According to HSE06, Bi3GaP4 [#6] has a theoretical bandgap of 0.00 eV.
According to r²SCAN, Lu2Sn [#194] has a D_calc of 10.22 g/cm3, an average nearest-neighbour interatomic distance of 3.085 Å, an a-axis length of 5.234 Å, a length of lattice vector c of 6.421 Å and a mean Sn-site bond distance (CN = 11) of 3.274 Å.
At the HSE06 level, beta-platinum dioxide (uniaxial strain ∥ [001]: -4.5%) shows an average volume per atom of 10.4 Å^3/atom.
At the PET-OMat-S (machine-learned potential) level, La6AsP3Se2 [#5] ((100) plane strained biaxially by +2.4%, remaining dimensions unchanged) shows an energy relative to the unstrained structure of 14.77 meV per atom and a mean in-plane normal stress in the tension-positive convention of 3.361 GPa.
According to HSE06, La2MnO2 [#139] (remark: not the ground state) has a net spin moment of 0.94 Bohr magnetons per atom.
According to r²SCAN+D3(BJ), WSTe [#160] (+2% biaxial strain parallel to (0001)) has a lowest q = 0 optical phonon frequency ν_opt (minus sign if imaginary) of 21.19 cm⁻¹.
According to PET-OMat-S (machine-learned potential), NaGeSb [#186] has an average volume per atom of 28.6 Å^3/atom.
At the PBEsol level, Ca3SbBr3 [#221] shows an ε(0) of 12.3.
According to HSE06, ScCuSe2 [P-3m1] has a theoretical minimum vertical band gap of 1.736 eV.
According to PBEsol, Mg2Cd5STe6 [#160] ((0001) plane strained biaxially by +2.4%, remaining dimensions unchanged) has a theoretical minimum vertical band gap of 0.438 eV.
According to optB88-vdW, AlBAs2 [#115] has an average volume per atom of 18.6 Å^3/atom.
When unstrained ZnO (zinc blende, F-43m) is measured, the band gap is 3.27 eV. At the PBEsol level, B3 zinc oxide (uniaxial strain ∥ [001]: -2.4%) shows a theoretical minimum vertical band gap of 0.525 eV.
At the r²SCAN level, In7AsSb6 [R3m] shows a ΔEf of -0.25 eV/atom.
At the PET-OMAD-S (machine-learned potential) level, Hf2TaIrO8 [#35] shows a lowest q = 0 optical phonon frequency ν_opt (minus sign if imaginary) of 58.20 cm⁻¹.
At the SOGGA11-X level, Al2PSb [R3m] (at 3 GPa) shows a theoretical bandgap of 2.65 eV.
At the TM level, LiAlC [#216] shows an average volume per atom of 9.6 Å^3/atom.
Experiment gives unstrained AlSb (F-43m) a band gap of 1.6 eV. At the RS-DDH level, AlSb [F-43m] (+2% uniaxial strain along [110]) shows a theoretical bandgap of 1.48 eV.
According to PBEsol, WMo3N4 [#164] has an average volume per atom of 9.8 Å^3/atom.
According to PBEsol, In3Al3P2Sb4 [#156] (at 3 gigapascals) has an average volume per atom of 27.3 Å^3/atom.
According to r²SCAN, Tl4SbBi3 [#215] (same cell size and shape as In4SbBi3) (remark: without LO-TO splitting) has a highest Γ-point phonon frequency of 144 cm⁻¹.
According to PET-MAD-S 1.6 (machine-learned potential), Be2Hg2ZnS5 [#119] (uniaxial strain ∥ [110]: -3.6%) has an average volume per atom of 19.4 Å^3/atom.
According to PBEsol, Cd6Ga2N [#225] has a ΔEf of 0.24 eV/atom.
At the LDA level, YIrRh2C [#123] shows a theoretical bandgap of 0.00 eV.
At the BLYP level, BaCa3Zn2 [P4mm] shows an electronic DOS in a window of about ±0.2 eV centered on the Fermi energy of 0.781 states/eV per atom, a GH of 14.26 GPa, a VRH Young's modulus of 36.44 GPa, a stiffness matrix element C11 of 50.55 GPa, a stiffness matrix element C12 of 14.88 GPa and a stiffness matrix element C13 of 19.33 GPa.
At the r²SCAN level, quaternary Heusler CrFeCoGa (remark: doubtful: the cells may be in different spin or electronic states, so their differences needn't come from the stated change) shows an average volume per atom of 12.6 Å^3/atom.
According to r²SCAN+rVV10, SnGeSb2Te5 [#160] has a stiffness matrix element C44 of 14.37 GPa and a Poisson's ratio (Voigt–Reuss–Hill average) of 0.288.
At the r²SCAN level, V2RuNiSn2 [I-42d] (on the lattice of Ta2RuNiSn2) (remark: without LO-TO splitting) shows a highest Γ-point phonon frequency of 248 cm⁻¹.
At the r²SCAN level, Cu3VS3Se [#160] shows a lowest q = 0 optical phonon frequency ν_opt (minus sign if imaginary) of 87.43 cm⁻¹, a direction-averaged optical dielectric constant of 7.072 and a static refractive index n(0) averaged over directions of 2.659.
According to HSE06, TiSnO4 [I-4m2] has a theoretical bandgap of 3.93 eV.
At the LDA level, ZrTiSe3Te [#156] shows an average volume per atom of 22.9 Å^3/atom.
At the PET-OMat-S (machine-learned potential) level, Ca2CdZnO4 [#121] (remark: doubtful: it relaxed to a cell whose proportions differ from the given one's by over 8%) shows a stiffness matrix element C44 of 32.69 GPa, a Poisson's ratio (Voigt–Reuss–Hill average) of 0.386, a polycrystalline P-wave velocity of 5.286 km/s, a polycrystalline shear wave velocity of 2.276 km/s and a Debye temperature from elastic wave velocities of 303.2 K.
At the r²SCAN+D3(BJ)-ATM level, YScO4 [#8] (+2% biaxial strain parallel to (010)) shows a direction-averaged optical dielectric constant of 4.187 and a static refractive index n(0) averaged over directions of 2.046.